{"compound": "CdNaP", "space_group": "F-43m", "method": "AM05", "computed lowest direct bandgap [eV]": 0.173}
{"compound": "Bi2ILaO4", "space_group": "P4/mmm", "method": "r²SCANh", "cell volume per atom [Å^3/atom]": 20, "measured": "volume = 19.32 Å³/atom (diffraction)"}
{"compound": "AlBe2CuTe4", "space_group": "I-42m", "method": "PBEsol", "remark": "without LO-TO splitting", "ω_max(Γ) [cm^-1]": 472}
{"compound": "RbK2I3", "space_group": "P-3m1", "method": "r²SCAN", "computed lowest direct bandgap [eV]": 4.511}